Simulation summary

Compound, Symmetry, Case, Functional, Calculated bandgap energy [eV], experimental value
HfSnS4, -, "(110) film, about 8 Å thick ({100} on the underlying cubic axes), with O for the outermost S", HSE06@PBE, 1.7, -
bismuth oxyselenide (101) surface, No. 139, 3.7 Å thick, HSE06@PBE, 2.4, -
Al3GaP4, P-43m, -, PBE+D3(BJ), 1.6, -
Ag₂NiSn (100) surface, No. 129, 6.3 Å thick, WC, 0.0, -
CaMg₂Sb₂ (0001) surface, No. 164, 7.6 Å thick, PBE, 1.5, -
Ti₅NbN₆ (100) surface, No. 12, 13.5 Å thick, PBEsol, 0.0, -
In₂AlGaSe₂Te₂, No. 6, "isolated sheet, 2-layer slab", PBE+D3(BJ), 0.9, -
magnesium metasilicate (100) surface, No. 12, 12.3 Å thick, PBEsol, 4.5, "bulk MgSiO3 (enstatite, Pbca): band gap 8.8 eV (300 K, normal-incidence specular reflectance)"
SnGeO4, P-421m, -, RPBE+D3, 1.1, -
CdGa₄As₄S (112̄0) surface, No. 160, 8.0 Å thick, PBEsol, 1.2, -
CuAu-I-type Ga₂SbAs, -, -, HSE03, 0.5, "GaAs0.5Sb0.5 (alloy, F-43m): band gap 0.81 eV"
trirutile magnesium ditantalate (001) surface, -, 4.6 Å thick, LDA, 1.5, "MgTa2O6 (P42/mnm): optical gap 4.28 eV (at an unstated temperature, from the absorption edge in transmission, on a single crystal)"
wurtzite indium monoantimonide (112̄0) surface, No. 186, 9.1 Å thick, PBE, 1.1, "bulk InSb (cubic, F-43m): band gap 0.18 eV (300 K)"
Li₄ZnCd₃P₄, No. 215, -, HSE06@PBE, 1.5, -
NaMgF3, Pnma, "(001) surface, 5.3 Å film", HSE06@PBE, 7.8, -
In₃PAsSb (112̄0) surface, No. 156, 8.7 Å thick, HSE06, 1.5, -
WMoSe4, C2/m, "sheet, 3 layers", r²SCAN+rVV10, 1.1, "Mo0.5W0.5Se2 (monolayer, P63/mmc): optical gap 1.57 eV (monolayer, 300 K, photoluminescence)"
In, -, "(110) film, about 13 Å thick, with Ag for the outermost In", r²SCAN, 0.0, -
copper indium phosphorus selenide, No. 163, -, PBE+D3, 0.2, -
Al₄PAs₃ (010) surface, No. 8, 4.0 Å thick, PBEsol, 2.0, -
Cs₃RbLi₂In₂Cl₁₂, No. 160, -, HSE06@PBE, 4.7, -
magnesium titanium trioxide (001) surface, No. 12, 6.4 Å thick, r²SCAN, 3.5, "bulk MgTiO3 (geikielite, R-3): band gap 3.7 eV"
In4Ga2PSb5, P3m1, -, r²SCAN, 0.0, -
Bi2Sb2SeS2Te3, -, sheet, PBE, 0.6, -
InGa₂PAs₂ (112̄0) surface, No. 156, 8.2 Å thick, r²SCAN, 1.5, -
AlH3, Pnnm, "(010) surface, 3.7 Å film", HSE06@PBE, 4.4, "bulk AlH3 (R-3c): optical gap 3.72 eV (powder, UV-vis diffuse reflectance absorption edge)"
BiInSe₂Te, No. 160, "isolated sheet, 3-layer slab", PBEsol, 0.5, -
YScN₂ (110) surface, No. 123, 9.5 Å thick, HSE06, 1.1, -
K2TiF6, P-3m1, "(10-10) surface, 19.8 Å film", r²SCAN+D3(BJ)-ATM, 5.4, -
In₃Ga₂AsSb₄, No. 160, -, PBE, 0.0, -
Ge₂Sc₂SeTe₄ (010) surface, No. 8, 5.8 Å thick, WC, 1.3, -
Cs2ZnS2O6, R-3m, -, mBJ, 6.6, -